DFT-r2SCAN gives Li5ICl4 (R-3m) a V/N of 19 Å³/atom. DFT-r2SCAN gives Ta2Co (I4/mcm) a V/N of 15 Å³/atom. Experiment gives it a volume of 15.49 Å³/atom (diffraction). DFT-HSE06 gives V2WO6 (P42/mnm) a V/N of 11 Å³/atom. Experiment gives it a volume of 10.55 Å³/atom (diffraction). r2SCAN+rVV10 gives Sc2Al3 (Fdd2) a V/N of 19 Å³/atom. DFT-r2SCAN gives ReTe8Se7O32 (P1) a V/N of 16 Å³/atom. DFT-r2SCAN predicts that ScRuSi (P-62m) has a V/N of 15 Å³/atom. DFT-HSE06 gives MgCd7O8 (Fm-3m) a V/N of 13 Å³/atom. DFT-r2SCAN predicts that Ca2NdTaO6 (Pc) has a V/N of 13 Å³/atom. r2SCAN+rVV10 predicts that Tl2CdBr2Cl2 (Ama2) has a V/N of 31 Å³/atom. r2SCAN+rVV10 gives Sc6IrSb2 (P-62m) a V/N of 22 Å³/atom. DFT-r2SCAN gives CoNiAl2 (P4/mmm) a V/N of 12 Å³/atom. r2SCAN+rVV10 gives Sc3SbTe2 (C2/m) a V/N of 25 Å³/atom.